USrO₄ [R-3m, No. 166] | DFT (r2SCAN) | crystal density: 7.857 g cm⁻³ | average nearest-neighbor distance ⟨dNN⟩: 2.178 Å | lattice parameter a: 3.921 Å | lattice parameter c: 18.55 Å | average distance from the Sr site to its 8 nearest neighbors: 2.545 Å; vs measured: a = 3.99, c = 18.37 Å
NiTlSe [C2/m] | DFT (r2SCAN) | crystal density: 8.447 g cm⁻³ | average nearest-neighbor distance ⟨dNN⟩: 2.458 Å | lattice parameter a: 12.61 Å | b-axis length: 3.559 Å | lattice parameter c: 6.000 Å | β (conventional cell): 92.63 °
Sr₂Ti₂Bi₂OF₂ [I4/mmm, No. 139] | DFT (r2SCAN) | crystal density: 6.740 g cm⁻³ | average nearest-neighbor distance ⟨dNN⟩: 2.447 Å | lattice parameter a: 4.116 Å | lattice parameter c: 21.61 Å | average distance from the Bi site to its 4 nearest neighbors: 2.947 Å; vs measured: a = 4.118 Å
BaLaBiZrO₆ [R3, No. 146] | hybrid DFT (HSE06) | crystal density: 6.678 g cm⁻³ | average nearest-neighbor distance ⟨dNN⟩: 2.185 Å | lattice parameter a: 6.142 Å | lattice parameter c: 15.36 Å | average distance from the Ba site to its 6 nearest neighbors: 2.681 Å
Ba₂C₂Br [C2/c, No. 15] | DFT (r2SCAN) | crystal density: 4.481 g cm⁻³ | average nearest-neighbor distance ⟨dNN⟩: 2.300 Å | lattice parameter a: 15.95 Å | b-axis length: 4.634 Å | lattice parameter c: 7.760 Å | β (conventional cell): 101.8 °
RhAgRu₆ [P2/m, No. 10] | DFT (PBEsol) | crystal density: 12.33 g cm⁻³ | average nearest-neighbor distance ⟨dNN⟩: 2.631 Å | lattice parameter a: 4.652 Å | b-axis length: 2.681 Å | lattice parameter c: 8.958 Å | β (conventional cell): 100.0 °
Zr₃Sn₃Ta₂N₂ [Fmmm, No. 69] | DFT (r2SCAN) | crystal density: 9.232 g cm⁻³ | average nearest-neighbor distance ⟨dNN⟩: 2.394 Å | lattice parameter a: 8.621 Å | b-axis length: 8.760 Å | lattice parameter c: 9.715 Å | average distance from the Sn site to its 2 nearest neighbors: 2.374 Å
Nb₅Sb [Cmmm, No. 65] | DFT (r2SCAN) | crystal density: 8.774 g cm⁻³ | average nearest-neighbor distance ⟨dNN⟩: 2.861 Å | lattice parameter a: 4.583 Å | b-axis length: 13.74 Å | lattice parameter c: 3.523 Å | average distance from the Sb site to its 14 nearest neighbors: 3.085 Å